Simulation summary

When a sheet of Sn2SeTe is calculated with GW (G0W0@PBE), the calculated lowest direct band-gap energy E_dir is 0.681 eV.
When ordered Cs1.5Rb0.25K0.25CuP [Cm] is calculated with DFT (PBEsol), the directionally averaged hole effective mass (harmonic mean) is 1.073 m₀.
In experiments on C18H12 (C2/c) at ambient pressure, the volume is 9.49 Å³/atom (125 K, diffraction). When C18H12 [C2/c] (at 1 GPa) is calculated with r2SCAN+D3(BJ), the cell volume per atom is 8.6 Å³ per atom.
When CsInCdCl6 [P312] is calculated with DFT-LDA, the me* is 0.70 m₀.